Calculated properties

1. In5P2As3 in R3m: PET-MAD-S 1.6 (machine-learned potential) atomic volume 27.3 A^3/atom
2. potassium cadmium chloride (KCdCl3) in Pnma, orthorhombic: HSE06 calculated min. direct gap 5.105 eV
3. P2Se3 in C2/m, monoclinic: PBE+D3(BJ) formation enthalpy -0.01 eV atom⁻¹
4. hafnium zirconium titanium oxide (HfZrTi2O8) in Pm, monoclinic, substitutional nitrogen on the oxygen site (site 3 of 8), site fraction 1/16: PBE net magnetic moment of the simulation cell (spin only) 1.001 μ_B, maximum site-projected spin moment 0.518 μ_B
5. (11-20) NaLaOSe surface in R3m, rhombohedral, d_slab = 8.0 Å: PBE+D3 ionisation energy 4.34 eV
6. GaSc2N3 in P-3m1: PBE lattice parameter a 3.161 Å, cell length c 7.588 Å
7. lautite (CuAsS) in Pnma, orthorhombic, (001) slab, d_slab = 5.4 Å: PBEsol density of states within about 0.2 eV of the Fermi energy 0.303 states/eV per atom
8. Mo-Ir compound MoIr in P-6m2, hexagonal, (11-20) slab, d_slab = 4.1 Å: LDA mean nearest-neighbour (NN) spacing 2.552 Å, film thickness t from the outermost nuclear positions 2.570 Å, shortest interatomic distance 2.499 Å
9. (10-10) WZ InP surface, d_slab = 7.1 Å: PBE (remark: doubtful: it includes the strain energy of another functional's geometry) surface formation energy 0.51 J/m2 [experiment: InP (F-43m): surface energy 0.86 J/m² ((110) face, fracture surface energy)]
10. BiSb3Se3Te3 in Cm, monoclinic: HSE06 calculated min. direct gap 0.361 eV
11. Cr2AsSb in Pmn21, (100) surface, 3.6 Å film: PBEsol mean nearest-neighbour (NN) spacing 2.459 Å, film thickness t from the outermost nuclear positions 3.006 Å, shortest interatomic distance 2.400 Å
12. BN in P-6m2, hexagonal, sheet, 2-layer-thick film: LDA orientationally averaged effective hole mass (harmonic average) 1.237 m₀
13. Fe-Co-Ni compound Fe2CoNi in P4/mmm, tetragonal, (110) slab, d_slab = 8.1 Å: WC electron work function 4.67 eV
14. In2PAs in P3m1, (11-20) surface, 6.3 Å film: HSE06@PBE calculated band gap 1.68 eV
15. As2Se3 in C2/m, monoclinic, sheet, thickness 1 layer: r2SCAN+D3(BJ) mean nearest-neighbour (NN) spacing 2.470 Å, vertical distance between the top and bottom atoms 5.939 Å, lattice parameter a 3.720 Å, cell length b 9.533 Å
16. zinc-blende ZnS in F-43m: PET-OMat-S (machine-learned potential) atomic volume 20.2 A^3/atom [experiment: volume 19.09 Å³/atom (diffraction)]
17. InGaSe2 in P-6m2, neutral In vacancy, 32-atom cell: LDA (remark: doubtful) net magnetic moment of the simulation cell (spin only) 0.499 μ_B, maximum site-projected spin moment 0.042 μ_B
18. aluminum copper indium oxide (AlCu2InO4) in P-3m1, trigonal, (11-20) slab, d_slab = 7.8 Å: PBE ionisation energy 4.55 eV
19. ScAlN2 in P-6m2, (11-20) surface, 7.0 Å film: LDA E_vac − E_CBM 2.57 eV
20. Li3Zn2SbO6 in C2/m, monoclinic: SevenNet-l3i5 (machine-learned potential) atomic volume 10.1 A^3/atom
21. lithium tantalum oxide (Li7TaO6) in R3, rhombohedral, substitutional nickel on the lithium site (site 3 of 3), 7.14% Ni doping: HSEsol calculated gap between the highest occupied and lowest unoccupied levels 0.000 eV, net magnetic moment of the simulation cell (spin only) 1 μ_B, maximum site-projected spin moment 1.057 μ_B
22. (100) rutile MoO2 surface, d_slab = 9.3 Å: LDA net spin moment 0.06 Bohr magnetons per atom
23. Si2GeO6 in C222, orthorhombic: SevenNet-l3i5+D3(BJ) (machine-learned potential) (remark: doubtful: the cell and its end members may not have kept one structure) energy relative to the composition-weighted average of SiO2 and GeO2 in their P6422 forms 4.492 meV atom⁻¹
24. Au-Cu-In compound AuCuIn2 in P-3m1, trigonal, (10-10) slab, d_slab = 14.6 Å: AM05 (remark: doubtful: it includes the strain energy of another functional's geometry) surface formation energy 0.92 J/m2
25. ε-Ag3Sn in Pmmn, (100) surface, 7.3 Å film: r2SCAN+rVV10 calculated band gap 0.00 eV [experiment: bulk Ag3Sn (Pmmn): band gap 0 eV (a metal, no gap)]
26. SnPtSSe3 in C2/m, monoclinic, sheet, thickness 1 layer: PBE (remark: doubtful: it includes the strain energy of another functional's geometry) formation enthalpy -0.37 eV atom⁻¹
27. ZrPtSi in Pnma, (001) surface, 15.1 Å film: rev-vdW-DF2 electron work function 4.18 eV
28. Mg-Al compound MgAl3 in Cmmm, orthorhombic, substitutional gallium on the magnesium site, site fraction 1/8: PBEsol (remark: doubtful) substitution energy -0.07 eV
29. (010) Hg3S2Se surface in Cm, monoclinic, d_slab = 19.0 Å: PBE+D3 ionisation energy 5.45 eV
30. copper tin oxide (CuSnO2) in P4mm, tetragonal, sheet, thickness 1 layer: rev-vdW-DF2 energy of cleavage 0.25 J/m2
31. indium copper oxide (InCu3O2) in R-3m, rhombohedral: SevenNet-0 (machine-learned potential) (remark: doubtful: it relaxed to a cell whose proportions differ from the given one's by over 8%) atomic volume 14.7 A^3/atom
32. Ti2SnGeO8 in Immm: PBEsol calculated band gap 1.50 eV